Simulation summary

Crystal; Space group; Functional; Remark; Result; lab value
rutile MgF2; P42/mnm, No. 136; r²SCAN+rVV10; -; highest phonon at Γ with LO-TO splitting 632 cm⁻¹; -
tetragonal Na3PS4; P-421c, No. 114; LDA; the highest polar mode's; TO phonon at Γ 556 cm⁻¹; -
Ag2MoI4O14; C2/c; GGA-PBEsol; -; "lattice constant a 12.205 Å; lattice constant b 5.665 Å; lattice constant c 17.328 Å; cell angle β 98.66 degrees"; -
YbAgGe; P-62m; BEEF-vdW; -; spin moment of Yb 0.00 μB; ordered moment 1.62 μB (for Yb, neutron diffraction)
inverse spinel MgFe2O4; Imma, No. 74; r²SCAN; in the model cell's axes, which needn't be the real crystal's; "elastic constant C11 301 GPa; elastic constant C12 107 GPa; elastic constant C13 134 GPa; elastic constant C33 270 GPa; elastic constant C44 98.2 GPa; elastic constant C66 62.9 GPa"; -
monoclinic KInSe2; C2/c, No. 15; vdW-DF-cx; -; formation energy -0.89 eV/atom; -
rhombohedral K2Mg(CO3)2; R-3m, No. 166; rVV10; -; "isotropic shear modulus 26.8 GPa; isotropic Young's modulus 70.8 GPa; isotropic Poisson's ratio 0.321; elastic constant C11 176 GPa; elastic constant C12 57.6 GPa; elastic constant C13 33.8 GPa"; -
alpha-SnS; Pnma; PET-OMATPES (a learned potential that was trained on r²SCAN), at its own relaxed structure and not DFT's; -; formation energy -0.47 eV/atom; formation enthalpy -100 kJ/mol (298 K)